Computed values

ErPS4 (space group I4_1/amd) / GGA-PBEsol / largest spin moment on one atom: 2.704 μB
BiVF6 (space group R-3) / LAK / largest spin moment on one atom: 1.882 μB
BaMnSb2 (space group P4/nmm) / B3PW91 / largest spin moment on one atom: 4.283 μB; vs experiment: BaMnSb2 (I4/mmm): ordered moment = 3.95 μB (for Mn, at 4 K, by neutron diffraction, on a single crystal)
vanadium(IV) telluride (space group P6_3mc), at 1 GPa / HSE (remark: doubtful) / largest spin moment on one atom: 1.815 μB
BaOsF6 (space group R-3m) / SCAN+rVV10 / largest spin moment on one atom: 1.616 μB
Ba2OsBiO6 (space group R-3) / PBEsol+SOC / largest spin moment on one atom: 1.733 μB / largest orbital moment on one atom, in size: 0.142 μB
chromium(II) pyrophosphate (space group P2_1/c), on the lattice of Co2P2O7 / GGA-PBEsol / largest spin moment on one atom: 3.624 μB
HfCrRuAl (space group F-43m), +2.4% biaxial strain in the (111) plane, other dimensions held / GGA-PBEsol / largest spin moment on one atom: 2.820 μB / energy relative to the unstrained cell: 21.65 meV/atom / mean in-plane stress, positive in tension: 9.210 GPa
MoInF6 (space group Fm-3m) / r²SCAN / largest spin moment on one atom: 2.602 μB
Fe2P2O7 (space group C2/m), +0.5% uniaxial strain along [010] / HSE / largest spin moment on one atom: 3.727 μB / energy relative to the unstrained cell: 0.061 meV/atom / uniaxial stress, positive in tension: 0.620 GPa
neptunium(IV) bromide (space group I4_1/amd), +2.25% biaxial strain in the (100) plane / PBEsol+U / largest spin moment on one atom: 3.270 μB
Cd2FeHgTe4 (space group Pmm2) / AM05 / largest spin moment on one atom: 3.200 μB
RuGaCl6 (space group R-3), -3% biaxial strain in the (0001) plane / r²SCAN / largest spin moment on one atom: 0.744 μB / energy relative to the unstrained cell: 9.519 meV/atom / mean in-plane stress, positive in tension: -2.641 GPa
CaNiPt3S5O3 (space group Cm) / r²SCAN+rVV10 (remark: not the ground state) / largest spin moment on one atom: 1.442 μB
NaLuNi2F8 (space group I422) / r²SCAN / largest spin moment on one atom: 1.770 μB
CuAs2O6 (space group P-1), -0.8% uniaxial strain along [010] / r²SCAN+D3(BJ) / largest spin moment on one atom: 0.641 μB / energy relative to the unstrained cell: 0.448 meV/atom / uniaxial stress, positive in tension: -1.105 GPa
Ca3CoO (space group Pm-3m), spins up-up-down / LDA / largest spin moment on one atom: 1.143 μB / energy relative to the parallel start: 21.63 meV per Co atom
CrIr2Te4 (space group C2/m) / HSE12s / largest spin moment on one atom: 3.878 μB
Ag2Cr3NbS8 (space group R-3m), spins parallel / r²SCAN / largest spin moment on one atom: 2.844 μB
Ca2MnO3 (space group Immm) / WC / largest spin moment on one atom: 4.502 μB
Cr3Rh13 (space group Amm2), at 16 GPa / BLYP (remark: doubtful) / largest spin moment on one atom: 0.833 μB
K2LiNiF6 (space group Fm-3m) / PBE+U / largest spin moment on one atom: 2.320 μB
Cs5CoSeO2 (space group P4/mmm) / PBE0-1/3 / largest spin moment on one atom: 1.958 μB
Cu2FeSiSe4 (space group Pmn2_1) / HSE (remark: not the ground state) / largest spin moment on one atom: 3.469 μB